Calculated properties

formula, symmetry, case, lab value, method, remark, result
Be2N3H3B2F4, P3, -, -, r2SCAN+rVV10, -, volume per atom 10.4 Å³/atom
CuPt-ordered In2AsP, R3m, temperature: 300, -, Boltzmann equation in r2SCAN, -, "r2SCAN BTE lattice thermal conductivity at 300 K, averaged over x, y and z 35.28 W m-1 K-1; minimum principal component of κph(300 K) from the BTE at the r²SCAN level 35.10 W m-1 K-1; ratio of largest to smallest principal lattice thermal conductivity at 300 K from the phonon Boltzmann equation at the r²SCAN level 1.01; mean relative phonon linewidth at 300 K (r2SCAN) 0.8 %; ratio of coherence conductivity κc to total lattice thermal conductivity κL at 300 K (BTE with the r2SCAN functional) 0.16 %"
YGdH2O2, I-42d, temperature: 300, -, r²SCAN, without scattering by spins, "lattice contribution to the thermal conductivity at 300 K, maximized over direction (Boltzmann equation, r2SCAN functional) 20.60 W m-1 K-1; direction-averaged phonon thermal conductivity of the isotopically pure crystal at 300 K from the Boltzmann transport equation with r2SCAN 20.68 W m-1 K-1; κL along a at 300 K (BTE, r2SCAN) 20.39 W m-1 K-1; b-axis κl at T = 300 K obtained by solving the BTE with the r²SCAN functional 20.39 W m-1 K-1; c-axis lattice thermal conductivity at 300 K from the Boltzmann transport equation with r2SCAN 20.60 W m-1 K-1"
ZnGe4P2, I4_1/amd, -, -, r2SCAN+rVV10, -, bulk modulus K 80 GPa
PtMnO3(0001) surface, R-3, -, -, r2SCAN+U, -, E_vac − E_VBM 5.02 eV
CrC2O4F6, R-3m, -, -, the Bethe-Salpeter equation (on r2SCAN's bands), -, Bethe-Salpeter binding energy Eb of the first singlet exciton 2.402 eV; energy of the first bright exciton relative to the lowest singlet exciton 629 meV; energy difference ΔE between the first non-dark singlet state and the lowest singlet state 629 meV; total oscillator strength of the lowest bright exciton 0.12 per nm³; oscillator strength of the first bright exciton along its strongest polarization direction 0.2 per nm³; singlet–triplet exchange splitting of the lowest exciton 518.5 meV
CuCoSi4, R-3m, -, -, r²SCAN, -, density 4.87 g/cm³; decomposition energy (negative if stable) 110 meV atom⁻¹; atomisation energy per atom 4.65 eV per atom; N(EF) 0.26 per eV per atom
Sc3N2S, P6_3/mmc, -, -, r²SCAN, -, volume per atom 13.3 Å³/atom
VLi2O3, C2/c, -, -, "a learned potential, Reuss's bound at 300 K, on a structure that the potential relaxed and DFT didn't", -, Reuss-averaged bulk modulus BR at 300 K (ML potential) 83.0 GPa
rock-salt indium monotelluride, -, -, "InTe (I4/mcm): formation enthalpy -71.2 kJ/mol, or -0.369 eV/atom (298.15 K, direct synthesis in a calorimetric bomb)", PBEsol, -, formation energy -0.28 eV per atom
AlGa5Ba4O12Te, I-4, -, -, HSE06, -, calculated band gap 3.07 eV
rock-salt LaN, Fm-3m, -, -, r²SCAN, -, modulus of elasticity in shear 72 GPa; tensile modulus 183 GPa
AgMn2InSe4, I-4, (101) surface, -, r2SCAN+rVV10, may be polar, specific surface energy 0.66 J m-2
KCdCl3, R-3, -, -, r2SCAN+rVV10, -, volume per atom 28.2 Å³/atom
ZrCaSb, P4/nmm, -, -, r²SCAN, -, formation energy -0.92 eV per atom
wurtzite-derived zinc silicon nitride, -, temperature: 300, -, Boltzmann equation in r2SCAN, -, "r2SCAN BTE lattice thermal conductivity at 300 K, averaged over x, y and z 55.51 W m-1 K-1; lattice thermal conductivity along the least conductive direction at 300 K (r2SCAN) 51.1 W m-1 K-1; ratio of largest to smallest principal lattice thermal conductivity at 300 K from the phonon Boltzmann equation at the r²SCAN level 1.17; r2SCAN BTE mode-averaged phonon linewidth normalized by frequency at 300 K 0.76 %; ratio of coherence conductivity κc to total lattice thermal conductivity κL at 300 K (BTE with the r2SCAN functional) 0.40 %"